Simulation summary

BaO (P63/mmc, No. 194) / DFT (r2SCAN) / static dielectric constant κ 19.7; vs expt.: BaO (Fm-3m): static permittivity 34 (at 248 and 333 K, 600 MHz)
orthorhombic YInO3, at 6 GPa / DFT (r2SCAN) / static dielectric constant κ 32.0; vs expt.: YInO3 (hexagonal, P63cm) at ambient pressure: static permittivity 10 (298 K, impedance analysis)
KLiZnTe2 (Cm) / DFT (PBEsol) (remark: doubtful) / static dielectric constant κ 10.3
ZnWO4 (I41/a, No. 88) / DFT (r2SCAN) / static dielectric constant κ 20.4; vs expt.: ZnWO4 (P2/c): static permittivity 15 (microwave permittivity)
Ca6SeS5 (C2/m) / DFT (PBEsol) / static dielectric constant κ 11.8
NaLiCuPS4 (I-4, No. 82), +1.6% biaxial strain in the (001) plane / DFT (PBEsol) / static dielectric constant κ 9.7
C2INO (P-1, No. 2) / r2SCAN+D3(BJ)-ATM / static dielectric constant κ 3.4
AgInC4N4 (P-43m, No. 215), at 1.5 GPa / DFT-LDA / static dielectric constant κ 3.1
Mg2CdZn2S5 (I-4m2, No. 119), +3% biaxial strain in the (001) plane / DFT (PBEsol) / static dielectric constant κ 8.5
Cd4ZnS5 (R3m, No. 160) / DFT (r2SCAN) / static dielectric constant κ 9.2
AlPO3Se (P1, No. 1) / DFT (r2SCAN) / static dielectric constant κ 4.9
Li2InAlSe4 (I-4, No. 82) / DFT (PBEsol) / static dielectric constant κ 8.3
RbMgSb (P4/nmm) / DFT (PBEsol) (remark: doubtful) / static dielectric constant κ 12.3
ZnAlBSe4 (I-4, No. 82) / DFT (r2SCAN) / static dielectric constant κ 8.5
Ba4SrO5 (I4/m), +3.38% shear strain between [110] and [001] / r2SCAN+D4 / static dielectric constant κ 49.5
bromellite (BeO) / r2SCAN+D3(BJ)-ATM / static dielectric constant κ 6.9; vs expt.: static permittivity 6.7 (ceramic)